DFT results

rhombohedral HfO6Pb2Zr [#160]; PBEsol (remark: doubtful: it includes the strain energy of another functional's geometry); energy of formation: -2.6 eV/atom
α-tin(II) oxide [#129]; PBE+D3(BJ); volume: 17 Å³/atom; vs measured: volume 18.13 Å³/atom (296 K, diffraction)
tetragonal beryllium [#136]; PBEsol; volume: 8 Å³/atom; vs measured: Be (P63/mmc): volume 8.11 Å³/atom (diffraction)
rhombohedral CdO6Sn2Zn [#146], biaxial ε∥ = -1.6%, (0001) plane; LDA; mean electron mass: 0.16 m_e